Simulation summary

B2NP (P-4m2, tetragonal) | PBEsol+D4 (remark: without LO-TO splitting) | highest optical phonon frequency at Γ: 985 cm^-1
Zn4Cd2SeS5 (P1, triclinic), +2% strain applied along the [001] axis | DFT (r2SCAN) (remark: without LO-TO splitting) | highest optical phonon frequency at Γ: 320 cm^-1
phosphorus trifluoride (Ama2, orthorhombic) | r2SCAN+D3(BJ) (remark: without LO-TO splitting) | highest optical phonon frequency at Γ: 844 cm^-1
cinnabar cadmium telluride, (10-10) in-plane biaxial strain of +2.4% | PET-MAD-S 1.6 (machine-learned potential) (remark: without LO-TO splitting) | highest optical phonon frequency at Γ: 147 cm^-1; vs measured: unstrained CdTe (F-43m): highest zone-centre phonon 141 cm⁻¹ (Raman scattering)